ilmenite-type MgMnO3 was studied in HSE06, where its site magnetic moment (max.) equals 2.60 μB, its net magnetization equals 0.00 T and its ferromagnetic stabilization energy relative to the lowest competing magnetic order equals -2 meV per magnetic atom. When it is measured, the ordered moment is 2.527 μB (for Mn, 3 K, powder neutron diffraction).